Calculated properties

compound, symmetry, case, theory, result, experiment
Hf1 Mo4 Na4 O16, "I4_1/a, tetragonal", -, r2SCAN meta-GGA, net moment 0.00 μB per atom, -
Br6 Li1 Rb2 Y1, "I4/m, tetragonal", -, r2SCAN meta-GGA, volume 32.7 Å³ per atom, -
Cu2 Pt6 Re1, "P-3m1, trigonal", -, r2SCAN+rVV10, density 19.14 g/cm³; energy above competing phases 39 meV/atom; cohesive energy 6.01 eV/atom; states at Fermi level 0.81 per eV per atom, -
Hf2SiAs3, P-4m2, -, DFT (PBEsol), resistivity at 300 K of a square wire 8 nm wide 43.4 μΩ cm, -
Ba1 Pd1 Sn3, "I4mm, tetragonal", -, r2SCAN meta-GGA, "highest vibration at Γ, without the longitudinal shift 165 cm⁻¹; lowest optical vibration 67 cm⁻¹; frequency of Ba in step with its own copies 80 cm⁻¹", -
Ga2 Ge1 Ni3, "P6/mmm, hexagonal", -, r2SCAN meta-GGA, net moment 0.00 μB per atom, -
β-ZnMoO4, -, -, "r2SCAN with independent particles and HSE06's gap, at 589 nm", "birefringence at 589 nm, if that lies below the direct gap 0.229; refractive index at 589 nm, if that lies below the direct gap 2.48", -
Li1 Na2 Sb1, "P6_3/mmc, hexagonal", -, r2SCAN meta-GGA, theoretical band gap 1.28 eV, -
Ca1 P2 Pb2, "P6_3/mmc, hexagonal", -, r2SCAN+rVV10, mean electron mass 0.28 electron masses, -
Hf1 Ni1 S2, "P-3m1, trigonal", -, r2SCAN+rVV10, net moment 0.00 μB per atom, -
B1 Br4 Na1, "I-42m, tetragonal", -, r2SCAN+rVV10, theoretical least direct gap 4.33 eV, -
In3 Th4, "I-43d, cubic", -, r2SCAN meta-GGA, volume 31.3 Å³ per atom, -
Ag1 Na1 Nb2 O6, "R3, rhombohedral", -, r2SCAN meta-GGA, energy of formation -2.41 eV per atom, -
K3AgBr4, R3m, -, HSE06 hybrid DFT, theoretical least direct gap 4.19 eV, -
Mn1 Si1 Zr1, "Pnma, orthorhombic", -, DFT (PBE), volume 15.7 Å³ per atom, -
1T-SnSeS, -, -, DD-r2SCANH with spin-orbit coupling, theoretical band gap 1.71 eV, "SnSeS (alloy, P-3m1): band gap 1.59 eV (nanostructure, diffuse reflectance)"
tetragonal zircon BiVO4, -, -, r2SCAN meta-GGA, theoretical least direct gap 2.87 eV, -
LiSbTeO6, P312, -, vdW-DF-cx, volume 12.3 Å³ per atom, -
Dy1 Na1 Pb1 Sn1, "P4mm, tetragonal", -, r2SCAN meta-GGA, volume 27.5 Å³ per atom, -
K4 Se2 Te1, "R-3m, rhombohedral", -, HSE06 hybrid DFT, theoretical band gap 2.15 eV, -
two-layer pseudowollastonite (CaSiO3), -, -, HSE06 hybrid DFT, volume 13.3 Å³ per atom, volume 13.27 Å³/atom (diffraction)
Al1 I1 Te1, "P6_3mc, hexagonal", -, HSE06 hybrid DFT, theoretical least direct gap 2.75 eV, -
CsAu(OH)2, P1, -, r2SCAN meta-GGA, volume 19.8 Å³ per atom, -
Cs1 I3 Pb1, "P6_3/mmc, hexagonal", -, r2SCAN+rVV10, density 5.10 g/cm³; energy above competing phases 39 meV/atom; cohesive energy 2.80 eV/atom, -
Ni1 Pd1 Sb2, "P-3m1, trigonal", -, r2SCAN+rVV10, theoretical band gap 0.00 eV, -
Br3 Ga1 Sc3, "Pm-3m, cubic", -, r2SCAN+rVV10, energy of formation -1.30 eV per atom, -
NiTe2, Pa-3, -, r2SCAN meta-GGA, energy of formation -0.16 eV per atom, "NiTe2 (P-3m1): formation enthalpy -21 kcal/mol, or -0.304 eV/atom (298 K)"
K2NiTe2, Immm, -, "r2SCAN, of the electrons alone, at long wavelengths", birefringence 1.212; refractive index 2.601, -
Na1 Sb1 Sn1, "P6_3mc, hexagonal", temperature: 300, "PET-OMAD, anharmonic (SCPH), static frequency at 300 K (on a structure that the potential relaxed and DFT didn't)", static frequency of the lowest optical mode at Γ at 300 K by SCPH in a learned potential 14 cm⁻¹, -
ordered LiMg0.5Hg0.5, "F-43m, cubic", -, "r2SCAN, for the best-conducting or the mean polarisation", energy of the lowest plasmon for the best-conducting or the mean polarisation 2.42 eV, -
Bi1 Cd1 Cl1 Se2, "C2/m, monoclinic", -, HSE06 hybrid DFT, theoretical least direct gap 2.00 eV, -
Ba1 H2 Si4, "P-3m1, trigonal", -, HSE06+D3, net moment 0.00 μB per atom, -